First-principles data

Formula & Symmetry & Case & Method & Remark & Result & measured \\
\hline
TaIr2 & Cmcm & - & PET-OMat-S (machine-learned potential) & - & volume 15.6 Å³ per atom & - \\
Zn3Se2Te & P3m1 & - & HSE06 hybrid DFT & - & computed smallest direct gap 1.460 eV; hole mass (harmonic mean over directions) 0.284 m_e & - \\
C10H10FeN4O10 & P-1 & external pressure of 1.5 GPa & rVV10 & - & net moment 0.11 μB per atom & - \\
Ga2InP2As & Pmm2 & - & TM & doubtful: it includes the strain energy of another functional's geometry & energy of formation -0.26 eV per atom & - \\
LuIn4 & P21/m & - & TM & - & computed band gap 0.00 eV & - \\
GaAl2Sb3 & P3m1 & - & PET-OMat-S (machine-learned potential) & - & volume 30.2 Å³ per atom & - \\
CS2 & P42/mnm & at 2 GPa & CHGNet 0.3.0+D3(BJ) (machine-learned potential) & without LO-TO splitting & top optical phonon 1560 cm⁻¹ & CS2 (Cmce) at ambient pressure: highest zone-centre phonon = 1530 cm⁻¹ (ATR infrared) \\
CoNi4 & I4/mmm & - & HSE06 hybrid DFT & - & computed band gap 0.00 eV & - \\
La2Pd3CuIn4 & P-4m2 & - & vdW-DF-cx & - & density of states within about 0.2 eV of the Fermi level 0.693 states/eV per atom & - \\
CaCuOTe & P4/nmm & - & SevenNet-0 (machine-learned potential) & - & energy of formation -1.22 eV per atom & - \\
Sn2TeS6 & P-31m & - & MACE-MPA-0+D3(BJ) (machine-learned potential) & - & shear modulus (Hill average) 19.25 GPa; Young's modulus (Hill average) 49.13 GPa; elastic constant C11 116.4 GPa; elastic constant C12 40.27 GPa; elastic constant C13 11.38 GPa; elastic constant C33 35.76 GPa & - \\
NbTaInC & P-3m1 & same cell size and shape as NbVInC & r2SCAN meta-GGA & - & elastic constant C33 398.0 GPa; elastic constant C44 158.3 GPa; Poisson's ratio (Hill average) 0.276; longitudinal speed of sound in a polycrystal 6.057 km/s; transverse speed of sound in a polycrystal 3.370 km/s; elastic Debye temperature 456.8 K & - \\
TeO2Br2 & P4/mmm & - & r2SCAN meta-GGA & - & volume 24.1 Å³ per atom & - \\
W3N & P6322 & external pressure of 12 GPa & PET-MAD-S 1.6 (machine-learned potential) & - & volume 12.7 Å³ per atom & - \\
MgPt4Zn3 & I4/mmm & - & SOGGA & - & energy of formation -0.62 eV per atom & - \\
MgBeMn2Te4 & Cm & [010] axis strained uniaxially by +1.5% & r2SCAN meta-GGA & - & mean electron mass 2.17 electron masses & - \\